At the HSE06 hybrid DFT level, Cs2PdF3I [Amm2, orthorhombic] shows a theoretical E_g (direct) of 2.602 eV.
According to HSE06+D3, Ca2Al2Te5 [P-3m1] (-1.6% biaxial strain in the (0001) plane) has a theoretical E_g (direct) of 1.194 eV, a strain-induced change in total energy of 4.032 meV per atom and a direction-averaged in-plane stress σ_ip (positive for tension) of -1.232 GPa.
At the DFT (PBEsol) level, ScCuS2 [R-3m, rhombohedral] shows a theoretical E_g (direct) of 1.806 eV. Experiment gives ScCuS2 (P3m1) a smallest direct gap of 2.3 eV (optical absorption).
According to rSCAN, AlPSiS [P3m1] has a theoretical E_g (direct) of 2.369 eV.
At the HSE06 hybrid DFT level, Ag2Bi2ZrO4Se2 [I4/mmm, tetragonal] (biaxially strained by -1.5% in the (001) plane) shows a theoretical E_g (direct) of 1.853 eV and a median optical excitation energy of 4.959 eV.
At the r2SCAN meta-GGA level, ScZrTaO6 [P42nm] (+2.25% shear strain between [001] and [110]) shows a theoretical E_g (direct) of 3.884 eV.
At the GLLB-SC level, LiAgB2S4 [I-4, tetragonal] shows a theoretical E_g (direct) of 4.005 eV.
At the HSE06 hybrid DFT level, Sc3GaAl3N7 [R3m] (+2% uniaxial strain along [1-100]) shows a theoretical E_g (direct) of 3.106 eV.
According to HSE06 hybrid DFT, Sc2In3Ga2N7 [I4mm, tetragonal] (at 4 gigapascals) has a theoretical E_g (direct) of 1.657 eV.
According to HSE06 hybrid DFT, monoclinic silver carbonate (uniaxial strain ε = -1% along [001]) has a theoretical E_g (direct) of 2.817 eV.
According to optB88-vdW, C2HI5 [Pnma, orthorhombic] (at 1.5 gigapascals) has a theoretical E_g (direct) of 0.944 eV.
According to HSE06 hybrid DFT, MgAg2SnSe4 [I-42m] has a theoretical E_g (direct) of 1.083 eV.